Within r²SCAN, Na3Ag2AuF6 [C2/m] (-0.8% biaxial strain in the (001) plane) is found to have an ε(0) of 5.4.
Within r²SCAN, PNO [I212121] (-0.8% uniaxial strain along [100]) is found to have an ε(0) of 6.0.
Within r²SCAN+D3(BJ), Rb2TiBr2Cl4 [I4/mmm] is found to have an ε(0) of 7.3.
Ba2SrWO6 [C2/m] was studied in GGA-PBEsol, where its ε(0) equals 26.7.
Within GGA-PBEsol, Cs2AgAuTiS4 [C222] (P = 0.5 GPa) is found to have an ε(0) of 9.5.
AgZnAsO4 [I-4] (biaxially strained by +0.75% in the (001) plane) was studied in r²SCAN, where its ε(0) equals 7.9.
MgCdZn2O4 [Amm2] was studied in GGA-PBEsol (remark: doubtful), where its ε(0) equals 9.3.
Ba6HfO8 [Fm-3m] (P = 1 GPa) was studied in r²SCAN, where its ε(0) equals 22.1.
LaPtSbO6 [P312] was studied in DFT-LDA, where its ε(0) equals 13.1.
cubic perovskite SrSiO3 (P = 10 GPa) was studied in r²SCAN, where its ε(0) equals 16.0. Measurements on SrSiO3 (C2/c) at ambient pressure find a static permittivity of 7 (approximate value).
Within r²SCAN, α-cristobalite GeO2 (biaxially strained by -1.5% in the (100) plane) is found to have an ε(0) of 5.4. In the lab, unstrained GeO2 (P42/mnm) shows a static permittivity of 14.5 (single crystal, in the basal plane, infrared reflectance).
Within r²SCAN, BeZn3Te4 [Pm] is found to have an ε(0) of 9.7.